At the DFT (r2SCAN) level, monoclinic chromium diarsenide in C2/m, No. 12 shows a smallest interatomic separation of 2.416 Å.

According to hybrid DFT (HSE06), a substitutional aluminum impurity at the gallium site in chalcopyrite copper gallium ditelluride in I-42d, No. 122 (substitution level 1/10) has a computed largest energy gap near the Fermi level of 1.448 eV and a computed E_LUMO − E_HOMO of 1.448 eV. In the lab, undoped CuGaTe2 (I-42d) shows a band gap of 1.2 eV.

According to rVV10, I substituting for Se (next to 3 Sn) in TaSn3S4Se4 in P2/m (1 in 8) has a ΔE_sub of -0.33 eV.

According to DFT (r2SCAN), Sr substituting for Nb (site 1 of 3) in Nb5Si3 in Fmmm (1 in 20) has a lattice parameter a of 9.439 Å, a lattice constant b of 9.426 Å, a c-axis length of 11.88 Å, an average distance from the dopant site to its 4 nearest neighbors of 2.709 Å and a ΔV/V (per-atom volumes) of 2.595 %.